hexagonal Co2CO (P-6m2) by HSE06 → maximum spin magnetic moment on a single atom 1.384 μB
rhombohedral MnZrO3 (R-3) by rev-vdW-DF2+U → maximum spin magnetic moment on a single atom 4.630 μB
tetragonal Fe2MoO6 (P4_2/mnm) by PBE+U → maximum spin magnetic moment on a single atom 4.280 μB
β-Mn2V2O7 (C2/m), -2.4% uniaxial deformation along [010] by PBE → maximum spin magnetic moment on a single atom 4.120 μB, E_strain 1.969 meV atom⁻¹, stress along the uniaxial loading direction (positive for tension) -2.003 GPa [lab value: unstrained Mn2V2O7 (alpha, triclinic, P-1): ordered moment = 5.19 μB (single crystal, for Mn, 4 K, single-crystal neutron diffraction refinement)]
cubic RbMnF3 by PBEsol → maximum spin magnetic moment on a single atom 4.377 μB
tetragonal Sr2RuSnO6 (I4/m) by HSEsol → maximum spin magnetic moment on a single atom 1.190 μB
triclinic SrNi2Cr2O8 (P1) by PBE+U → maximum spin magnetic moment on a single atom 1.780 μB
cubic K2NaFeF6 (Fm-3m), using the Rb2NaFeF6 cell parameters by PBE → maximum spin magnetic moment on a single atom 4.156 μB
trigonal Ir2Mn4O9 (P-3c1) by r2SCAN → maximum spin magnetic moment on a single atom 4.210 μB
Li2Mn3BiO8 (R-3m) by r2SCAN → maximum spin magnetic moment on a single atom 3.750 μB
orthorhombic FeNiCl4 (Cmmm) by r2SCAN → maximum spin magnetic moment on a single atom 3.480 μB
TiBr3, 2D sheet, biaxial in-plane strain ε = -0.75% by LDA → maximum spin magnetic moment on a single atom 0.828 μB, E_strain 0.804 meV atom⁻¹, mean in-plane 2D stress (positive = tensile) -0.376 N/m
ilmenite-type MnSnO3 (R-3), at 9 GPa by PBE0 → maximum spin magnetic moment on a single atom 4.557 μB
rhombohedral MnFeC2O6 (R-3) by r2SCAN+rVV10 → maximum spin magnetic moment on a single atom 4.216 μB
monoclinic CrFe4Sb10 (P2/m) by PBE → maximum spin magnetic moment on a single atom 2.290 μB
monoclinic CuZn3O4 (C2/m) by r2SCAN → maximum spin magnetic moment on a single atom 0.647 μB